Simulation summary

Calculations on CuAlO2 (P3m1) with r²SCAN yield a mean carrier speed at the Fermi energy of 1.149 10⁵ m/s. Calculations on trigonal CdHgSSe (P3m1) (-0.75% uniaxial deformation along [11-20]) with GGA-PBE yield an average transverse strain of 0.267 %. Calculations on LiCo7O8 (R-3m) with GGA-PBE yield a formation energy per atom of -0.78 eV atom⁻¹. Measurements on FeNi3 (Pm-3m) find a volume of 11.14 Å³/atom (diffraction). Calculations on orthorhombic FeNi3 (Cmmm) with PET-OMat-S (machine-learned potential) yield a volume per atom of 11.0 Å³/atom. With PBE0@PBE, we obtain for rhombohedral ZnZrO3 (R3c) a theoretical smallest direct gap of 6.380 eV. With PET-OMat-S (machine-learned potential), we obtain for tetragonal Sn2GeC (P-4m2) (at p = 6 GPa) a volume per atom of 21.0 Å³/atom. In the lab, Ta (Im-3m) shows a volume of 18.06 Å³/atom (diffraction). With GGA-PBE, we obtain for bcc Ta a volume per atom of 18.3 Å³/atom. With revPBE, we obtain for CrWN2 (P-6m2) (-1% biaxial strain in the (0001) plane) a density of states within about 0.2 eV of the Fermi energy of 0.743 states/eV per atom, a mean carrier speed at the Fermi energy of 3.098 10⁵ m/s, an electron spin polarization in an energy window around EF of 33.45 % and a largest local spin magnetic moment μ_spin of 0.883 μ_B.